First-principles data

CaMg₇Ni₁₆O₃₂ (I4̄2m) | r2SCAN+U | bulk modulus: 163 GPa
Sc3AsS (Pnma) | DFT-r2SCAN | bulk modulus: 97 GPa
Y₁₅Ag₁₆SbSe₃₂ (P1) | DFT-PBEsol | bulk modulus: 58 GPa
Ga₁₀Si₂O₁₉ (Pm) | DFT-r2SCAN | bulk modulus: 98 GPa
CaHgPb (P6₃mc) | r2SCAN+rVV10 | bulk modulus: 47 GPa
Tl₂BaO₂ (R3̄m) | DFT-r2SCAN | bulk modulus: 29 GPa
orthorhombic ZnSb | r2SCAN+rVV10 | bulk modulus: 59 GPa [experiment: bulk modulus 54.75 GPa (single crystal, 300 K, Hill average of ultrasonic elastic constants)]
RbLiCeO₃ (Cmcm) | DFT-r2SCAN | bulk modulus: 59 GPa
In₂Ti₅N₃ (R3̄m) | DFT-PBEsol | bulk modulus: 167 GPa
Ir2SnSb (P-6m2) | r2SCAN+rVV10 | bulk modulus: 184 GPa
CrTaO₄ (I4₁md) | r2SCAN+U | bulk modulus: 233 GPa [experiment: CrTaO4 (alloy, P42/mnm): bulk modulus 181 GPa]
Tb₃ThN₄ (Cmmm) | DFT-r2SCAN | bulk modulus: 174 GPa